Formula  Space group  System  Theory  Remark  Calculated VBM–CBM gap [eV]  measured
selenium  No. 152  -  HSE06  -  1.10  band gap 1.79 eV
MgZn4CdO6  No. 156  -  PBE  -  0.43  -
Ga2Ru  No. 123  -  rSCAN  -  0.00  Ga2Ru (Fddd): optical gap 0.85 eV (298 K)
ordered AlP0.75As0.25  No. 38  under biaxial strain of +1% in the (001) plane  HSE06@PBE  doubtful: the step to a band edge, which was taken from another method's bands, may not hold here  2.10  -
Fe2PBr  No. 166  -  revTPSS  -  0.00  -
2H-tungsten diselenide  -  under uniaxial strain of +0.8% in the [1-100] direction  B3PW91  -  1.77  unstrained WSe2 (P63/mmc): band gap 1.23 eV
ordered PtGe0.25Si0.75  No. 36  under biaxial strain of +1% in the (001) plane  PBE  -  0.00  -
ordered In0.25Al0.75N  No. 156  under biaxial strain of -2% in the (0001) plane  PBEsol  -  0.97  -
Sc2GaBiO6  No. 8  -  r2SCAN  -  2.43  -
SnSi5Ge6  No. 5  under uniaxial strain of +2% in the [010] direction  HSE06@PBE  -  0.87  -
InB7P8  No. 25  -  LDA  -  0.00  -
LiAgF2  No. 31  -  PBEsol  -  1.24  -
ordered Mg0.25Zn0.75Cl2  No. 71  -  PBEsol  -  2.95  -
cubic ZrO2  Fm-3m  -  HSE06@PBE  -  5.32  band gap 5.8 eV (cubic fluorite, indirect)
ordered Si1.5Ge1.5N4  No. 146  under uniaxial strain of +1.5% in the [0001] direction  HSE06  -  4.35  -
Ba2ZrTiO6  No. 225  -  revTPSS  -  2.51  Ba2ZrTiO6 (alloy, Pm-3m): band gap 3.3 eV (diffuse reflectance)
Ti3ZrSi4  Pmmm  +0.8% biaxial strain in the (010) plane  PBEsol  -  0.00  -
WMoS4  Cm  -  HSE06@PBE  -  1.45  WMoS4 (alloy, P63/mmc): band gap 1.4 eV (photoluminescence at ambient conditions)
Al4TeSeS2  No. 156  -  PBE0  -  1.72  -
cubic cesium tin bromide  No. 221  under biaxial strain of -0.5% in the (110) plane  PBEsol  -  0.18  -
Mg2PBr  R3m  -3% biaxial strain in the (11-20) plane, other dimensions held  GLLB-SC  -  1.93  -
ordered GaP0.375As0.625  No. 3  -  HSE06  -  1.89  -
lithium tantalate  No. 63  -  RPBE  -  3.74  LiTaO3 (R3c): band gap 4.8 eV (powder, UV-vis diffuse reflectance)
Cu2SSe  P-6m2  at 4 GPa  HSE06  -  0.00  -